ClNa3O4W (P4/nmm); RPBE; atomic volume: 18.6 Å^3/atom; vs measured: volume 16.83 Å³/atom (293 K, diffraction)
Au2Nb (P6/mmm); OFR2; atomic volume: 16.9 Å^3/atom; vs measured: volume 16.89 Å³/atom (diffraction)
zinc-blende CdS (F-43m); PET-OMat, Reuss's bound at 300 K, on a structure that the potential relaxed and DFT didn't; bulk elastic modulus: 52 GPa; vs measured: CdS (hexagonal, P63mc): bulk modulus 59 GPa (293 K, polycrystal average from single-crystal data)
CaFeO6Si2 hedenbergite; PBE; modulus of elasticity in shear (isotropic): 53.1 GPa; polycrystalline elastic modulus E: 137 GPa; orientation-averaged Poisson's ratio: 0.287; C11: 207 GPa; C12: 81.1 GPa; C13: 60.2 GPa; vs measured: shear modulus 61.8 GPa (Brillouin scattering)